CdSn₂S₃ in I4/mmm | hybrid DFT (HSE06) | volume 23.9 A^3/atom
Mn2B in Fddd | PET-OMat-S (machine-learned potential) | volume 8.8 A^3/atom [experiment: Mn2B (I4/mcm): volume 9.29 Å³/atom (diffraction)]